DFT results

Task: estimate the HSE06 result for hexagonal Hf2AlC (P63/mmc, no. 194) (on the lattice of Ta2AlC).
Answer: elastic modulus C33 425.3 GPa, elastic modulus C44 164.3 GPa, VRH Poisson's ratio 0.244, polycrystalline P-wave velocity 6.309 km s⁻¹, S-wave velocity of the polycrystalline material 3.670 km s⁻¹ and elastic Debye temperature θ_D 500.2 K

Task: estimate the HSE06 result for tetragonal Cs2NiBrCl5 (I4mm, no. 107) (+2.4% biaxial strain in the (001) plane, other dimensions held).
Answer: theoretical bandgap energy 1.78 eV

Task: estimate the SevenNet-l3i5 (machine-learned potential) result for TiMo4 (C2/m) (+3% biaxial strain in the (010) plane).
Answer: ΔE vs. the undeformed cell 16.74 meV per atom and avg. in-plane stress (+ = tension) 5.424 GPa

Task: estimate the r2SCAN result for tetragonal BiTaO4 (I41/amd, no. 141).
Answer: cell volume per atom 15.8 Å³/atom
As measured, BiTaO4 (Pnna) has a volume of 13.72 Å³/atom (diffraction).

Q: What does HSE06 give for orthorhombic InGa4P2As3 (Imm2, no. 44) (-4.5% biaxial strain in the (001) plane)?
A: The theoretical bandgap energy is 1.55 eV.

Q: What does HSE06 give for orthorhombic ordered Ba0.25Ca0.75O (Cmmm, no. 65)?
A: The formation energy from the elements is -2.83 eV/atom.

Task: estimate the LDA result for trigonal NbVI6 (P-31m, no. 162) (+0.75% uniaxial strain along [11-20]).
Answer: net magnetization 0.37 μB/atom

Task: estimate the PET-MAD-S 1.6 (machine-learned potential) result for PbGe2SSe2 (P3m1) (remark: without LO-TO splitting).
Answer: ω_max(Γ) 249 cm⁻¹